First-principles data

| formula | symmetry | system | theory | remark | volume [Å³/atom] | measured |
|---|---|---|---|---|---|---|
| K2AgAuCl5F | Fmm2, #42 | - | PBEsol+D3 | - | 25 | - |
| trigonal Se | P3221 | - | r2SCAN | doubtful: it relaxed to a cell whose proportions differ from the given one's by over 8% | 29 | volume = 26.10 Å³/atom (diffraction) |
| tetragonal perovskite strontium hafnate | - | -0.75% [110] uniaxial strain | SCAN+rVV10 | - | 13 | - |
| copper germanium telluride | Imm2, #44 | - | r2SCAN | - | 27 | - |
| Sr2YBiO2Te3 | Cm, #8 | - | HSE06 | - | 28 | - |
| TaNi2Al5 | I4/mmm, #139 | - | PBEsol | - | 14 | - |
| Al2B3As3Sb2 | Imm2, #44 | - | PBEsol | - | 19 | - |
| Cu2AuGaSe4 | I-42m | - | PBEsol | - | 22 | - |